Computed values

We ran BEEF-vdW on orthorhombic CaSiN2 and found that its energy of formation is -1.20 eV per atom.
We ran revPBE on Heusler Co2TiSn and found that its energy of formation is -0.34 eV per atom. When Co2TiSn (Fm-3m) is measured, the formation enthalpy is -154 kJ/mol (powder, 298 K, high-temperature direct synthesis calorimetry).
We ran revPBE+D3 on Cs2In2(Te4O10)(TeO3)2 (space group No. 2) and found that its energy of formation is -1.23 eV per atom.
We ran HSEsol on orthorhombic HoFeO3 and found that its energy of formation is -2.87 eV per atom. Experiment gives it a formation enthalpy of -1364 kJ/mol, or -2.828 eV/atom (298.15 K, solid-state electrochemical cells and DSC).
We ran r2SCAN+D3 on EuBiW2O9 (space group Pnma) and found that its energy of formation is -2.39 eV per atom.
When kagome-staircase Ni3V2O8 is calculated with RPBE, the energy of formation is -1.49 eV per atom.
We ran revTPSS on cubic perovskite BaZrO3 and found that its energy of formation is -3.35 eV per atom. In experiments on it, the formation enthalpy is -1779.4 kJ/mol, or -3.6884 eV/atom.
We ran DFT (r2SCAN) on Ni2VGa (space group Fm-3m) and found that its energy of formation is -0.30 eV per atom.
We ran revPBE+D3 on B2 HfCo (space group No. 221) and found that its energy of formation is -0.39 eV per atom. When it is measured, the formation enthalpy is -95 kJ/mol (experimental value quoted from Guo and Kleppa).
When Ba3Ta2Se9 (space group P21/c) is calculated with revPBE (remark: it relaxed far from the starting structure), the energy of formation is -1.25 eV per atom.
When AlCl3 (space group No. 12) is calculated with r2SCANh, the energy of formation is -1.80 eV per atom. As measured, it has a formation enthalpy of -704.3 kJ/mol (298.15 K, evaluated thermochemical table).
We ran vdW-DF2 on LaSbS2Br2 (space group No. 14) and found that its energy of formation is -1.44 eV per atom.
When antifluorite Rb2O is calculated with MACE-MPA-0 (a learned potential that was trained on PBE), at its own relaxed structure and not DFT's, the energy of formation is -0.88 eV per atom. Experimentally, it has a formation enthalpy of -339 kJ/mol, or -1.171 eV/atom (298 K).
We ran PET-OMATPES (a learned potential that was trained on r2SCAN), at its own relaxed structure and not DFT's on beta-UO3 (space group No. 4) (remark: in space group P2_1/m) and found that its energy of formation is -3.17 eV per atom. When it is measured, the formation enthalpy is -1220 kJ/mol (β).
We ran PBE0 on USi3 (space group No. 221) and found that its energy of formation is -0.43 eV per atom. In experiments on it, the formation enthalpy is -130.6 kJ/mol, or -0.3384 eV/atom (298 K).
We ran r2SCAN0 on CsCl-type RuGa and found that its energy of formation is -0.50 eV per atom. As measured, RuGa (Pm-3m) has a formation enthalpy of -70.8 kJ/mol (powder, high-temperature direct synthesis calorimetry).
We ran revPBE+D3 on rutile MnF2 (remark: D3 may have made this false) and found that its energy of formation is -2.37 eV per atom. In the lab, MnF2 (P42/mnm) shows a formation enthalpy of -189 kcal/mol (single crystal, 298 K).
We ran r2SCAN+D3 on L10 FePt and found that its energy of formation is -0.33 eV per atom. In experiments on it, the formation enthalpy is -45.9 kJ/mol (give or take 0.02).
We ran HSEsol on rhombohedral NdAlO3 and found that its energy of formation is -3.52 eV per atom. Experiment gives NdAlO3 (R-3c) a formation enthalpy of -1794.1 kJ/mol (perovskite, 298 K).
We ran DFT (r2SCAN) on Cd4As2Br3 (space group Pa-3) and found that its energy of formation is -0.64 eV per atom.
When KGaSnSe4 (space group No. 23) is calculated with r2SCAN+D3, the energy of formation is -0.84 eV per atom.
We ran r2SCAN0 on CsSnI3 (space group Pnma) (remark: it relaxed far from the starting structure) and found that its energy of formation is -1.09 eV per atom.
We ran revTPSS on Pt2B (space group No. 194) and found that its energy of formation is -0.17 eV per atom.
When Rb2Zn3(SeO3)4 (space group P21/c) is calculated with DFT (r2SCAN), the energy of formation is -1.33 eV per atom.
We ran SCAN on Cs2AgSbCl6 double perovskite and found that its energy of formation is -1.51 eV per atom.
We ran vdW-DF-cx on HfMo2 (space group No. 227) and found that its energy of formation is -0.15 eV per atom. Experimentally, HfMo2 (Fd-3m) has a formation enthalpy of -19.2 kJ/mol (powder, high-temperature direct synthesis calorimetry).
We ran PBE+D3 on In4Se3 (space group No. 58) and found that its energy of formation is -0.42 eV per atom.
When NbN (space group Fm-3m) is calculated with DFT-PBE, the energy of formation is -0.97 eV per atom. In the lab, NbN (ε, hexagonal, P63/mmc) shows a formation enthalpy of -234 kJ/mol.
We ran r2SCAN-L on pyrite-type SiAs2 (space group No. 205) and found that its energy of formation is 0.08 eV per atom. In the lab, SiAs2 (Pbam) shows a formation enthalpy of -11.1 kJ/mol, or -0.03835 eV/atom (298 K, direct synthesis drop calorimetry).
When defect chalcopyrite CdGa2S4 (space group I-4) is calculated with revTPSS, the energy of formation is -0.68 eV per atom.
When OsGe2 (space group C2/m) is calculated with BEEF-vdW, the energy of formation is -0.02 eV per atom.
When CdI2-type SnSe2 is calculated with OFR2, the energy of formation is -0.40 eV per atom. Experimentally, it has a formation enthalpy of -124.7 kJ/mol (298 K).